First-principles data

- TaMo3 (Immm): DFT (r2SCAN) a 4.499 Å, lattice parameter b 4.504 Å, c lattice constant 6.363 Å, ρ 12.08 g/cc, mean distance to the closest neighbouring atom 2.755 Å, mean Ta–neighbor distance (8 nearest neighbors) 2.756 Å
- NiGaP (F-43m): r2SCAN+rVV10 formation energy from the elements -0.33 eV per atom
- WAu3 (P6_3/mmc): r2SCAN+rVV10 formation energy from the elements 0.56 eV per atom
- Cd2CuInS4 (I-42m), constrained to the Mg2CuInS4 lattice: DFT (r2SCAN) theoretical minimum direct band gap 0.760 eV
- RbCuS (I4/mmm), initially I4/mmm: hybrid DFT (HSE06) theoretical minimum direct band gap 2.912 eV
- NiPd2In3 (P-3m1): hybrid DFT (HSE06) volume per atom 16.8 Å³ per atom
- Ti2Zn (P-62m): PET-OMat-S (machine-learned potential) (remark: without LO-TO splitting) highest phonon wavenumber at q = 0 (without LO–TO splitting) 317 cm^-1
- Mn3FeNi2 (P4/mmm), biaxial ε∥ = -1.5%, (110) plane: SevenNet-l3i5 (machine-learned potential) (remark: doubtful: it relaxed to a cell whose proportions differ from the given one's by over 8%) strain energy per atom 7.094 meV atom⁻¹, mean in-plane stress (negative in compression) -6.657 GPa
- LaTaO4 (I41/a): HSE06+BSE (remark: doubtful) binding energy of the first direct exciton 0.855 eV, energy of the lowest optically active exciton 5.728 eV, refractive index at 589 nm including excitonic effects 2.113
- PdGa5 (P-62m): HSE03 volume per atom 17.1 Å³ per atom; vs measured: PdGa5 (I4/mcm): volume = 17.33 Å³/atom (diffraction)
- B2 RhGa: hybrid DFT (HSE06) (remark: without LO-TO splitting) highest phonon wavenumber at q = 0 (without LO–TO splitting) 189 cm^-1
- Tl2PdHgCl6 (C2/m): PBEsol0 theoretical band gap Eg 3.57 eV
- VTe2 (P-3m1): HISS maximum spin magnetic moment on a single atom 2.043 Bohr magnetons
- MgAl2O4 spinel (Fd-3m), -1.2% uniaxial deformation along [111]: DFT (r2SCAN) (remark: without LO-TO splitting) highest phonon wavenumber at q = 0 (without LO–TO splitting) 776 cm^-1; vs measured: unstrained MgAl2O4 (cubic spinel, Fd-3m): highest zone-centre phonon = 768 cm⁻¹ (single crystal, confocal Raman)
- HgZn2SeTe2 (Imm2), uniaxial ε_[010] = +1%, ε⊥ = 0: BEEF-vdW strain energy per atom 0.579 meV atom⁻¹, σ_uniaxial (tensile > 0) 0.636 GPa
- Na3TeO3F3 (R3), at 12 GPa: DFT (PBEsol) theoretical band gap Eg 3.08 eV
- SiGe3 (R3m), -3% biaxial strain in the (0001) plane: r2SCAN50 theoretical band gap Eg 2.60 eV
- BaLaPd2P2 (P-3m1), pressure: 1.5 GPa: DFT (r2SCAN) (remark: without LO-TO splitting) highest phonon wavenumber at q = 0 (without LO–TO splitting) 281 cm^-1
- PVO4 (I4_1/amd): mTASK magnetization M 0.33 Bohr magnetons per atom
- TiGeAs (P4/nmm): MACE-MPA-0 (machine-learned potential) bulk modulus 126 GPa
- HfTa3P4 (Pm-3m): DFT (r2SCAN) ρ 10.66 g/cc, mean distance to the closest neighbouring atom 2.543 Å, a 5.087 Å, mean Ta-site bond distance (CN = 6) 2.543 Å
- Cu3Sn (Pm-3m): DFT (r2SCAN) formation energy from the elements 0.07 eV per atom; vs measured: Cu3Sn (phase not stated): formation enthalpy = -30.1 kJ/mol
- yavapaiite-type BaHfP2O8, -1.5% uniaxial deformation along [001]: hybrid DFT (HSE06) theoretical minimum direct band gap 6.905 eV
- gamma TiAl: PBEsol+DMFT maximum dynamically screened moment of a d shell in the paramagnetic state 0.319 Bohr magnetons, max. d-shell μ_inst 1.660 Bohr magnetons, quasiparticle mass renormalisation 1.309
- BeTe (Fm-3m): RPA@r2SCAN E − EZB 605.4 meV atom⁻¹
- AgLiCdO2 (P3m1): DFT (r2SCAN) ρ 6.596 g/cc, mean distance to the closest neighbouring atom 2.162 Å, a 3.372 Å, c lattice constant 6.628 Å, mean Ag-site bond distance (CN = 9) 2.611 Å
- LaPt4Pd (F-43m): DFT-LDA theoretical band gap Eg 0.00 eV
- BiAlPAs (P-4m2), constrained to the TlAlPAs lattice: SCAN mean density of states in a window of roughly ±0.2 eV centred on EF 0.172 states/eV per atom
- Pb2GeSn (P3m1), biaxial ε∥ = -0.8%, (0001) plane: PET-OMat-S (machine-learned potential) lowest zone-center optical phonon frequency (negative if imaginary) 13.80 cm^-1
- InGaBP3 (Imm2): DFT (PBEsol) polycrystalline transverse sound velocity 3.479 km/s, Debye temperature ΘD from the average sound velocity 436.0 K
- BaRh2Sn (R-3m): SG4 mean density of states in a window of roughly ±0.2 eV centred on EF 0.731 states/eV per atom, ⟨vF⟩ 4.027 10⁵ m/s
- CsKPdO2 (C2/m): HISS theoretical band gap Eg 4.14 eV